DFT results

At the r2SCAN+rVV10 level, cobalt tantalum telluride (Co₂TaTe₂) [Pnma] shows a calculated Eg^SOC of 0.00 eV.
At the r²SCAN level, Hf₄CNS₂ [P3̄m1] shows a calculated Eg^SOC of 0.00 eV.
According to r²SCAN, lithium barium bismuth oxide (LiBa₄Bi₃O₁₂) [Im3̄m] has a calculated Eg^SOC of 1.01 eV.
At the HSE level, strontium tin sulfide (Sr₃Sn₅S₁₂) [Ia3̄d] shows a calculated Eg^SOC of 0.00 eV.
At the r²SCAN level, calcium silver gold nitride (Ca₄AgAuN₂) [Amm2] shows a calculated Eg^SOC of 0.00 eV.
At the r²SCAN level, C14 Os₂Zr shows a calculated Eg^SOC of 0.00 eV. As measured, it has a band gap of 0 eV (a metal, no gap).
According to HSE, AuGe13Si17P [P1] has a calculated Eg^SOC of 0.00 eV.
At the r²SCAN level, intermetallic SrPd₅Au₇ [Imm2] shows a calculated Eg^SOC of 0.00 eV.
At the r²SCAN level, CaAu4Al [Cmcm] shows a calculated Eg^SOC of 0.00 eV.
According to r²SCAN, AuCu3-type Sn₃Th [Pm3̄m] has a calculated Eg^SOC of 0.00 eV. Measurements on it find a band gap of 0 eV (L1_2, a metal, no gap).
According to r²SCAN, tantalum vanadium nickel carbide (Ta₆V₃Ni₃C₂) [Imm2] has a calculated Eg^SOC of 0.00 eV.
According to HSE, thallium barium bismuth oxide (TlBa₄Bi₃O₁₂) [C2/m] has a calculated Eg^SOC of 0.00 eV.
According to r²SCAN, intermetallic Zr₂NbSn [P4/mmm] has a calculated Eg^SOC of 0.00 eV.
At the HSE level, MgTaN2 [I41/amd] shows a calculated Eg^SOC of 0.00 eV.
According to r²SCAN, Al₂Pt₂Ni₂MnTi [P4̄m2] has a calculated Eg^SOC of 0.00 eV.
According to r²SCAN, intermetallic Sr₂RhIrAl₄ [Amm2] has a calculated Eg^SOC of 0.00 eV.
At the r2SCAN+rVV10 level, barium palladium antimonide (BaPd₂Sb₂) [P2₁/m] shows a calculated Eg^SOC of 0.00 eV.
According to r²SCAN, intermetallic LaAuInGa₂ [Imm2] has a calculated Eg^SOC of 0.00 eV.
According to HSE, strontium platinum titanium oxide (Sr₄PtTi₃O₁₂) [P4/m] has a calculated Eg^SOC of 2.66 eV.
According to r²SCAN, intermetallic Hf₂Ni₂Al [Cmmm] has a calculated Eg^SOC of 0.00 eV.
At the r²SCAN level, intermetallic V₂Pd₉Pt [P4/mmm] shows a calculated Eg^SOC of 0.00 eV.
At the r²SCAN level, intermetallic Mg₂Pd₅Sn [Pbam] shows a calculated Eg^SOC of 0.00 eV.
According to r²SCAN, Nb14AlSn [P4/mmm] has a calculated Eg^SOC of 0.00 eV.
At the r²SCAN level, intermetallic WRh₆Pt₂ [C2/m] shows a calculated Eg^SOC of 0.00 eV.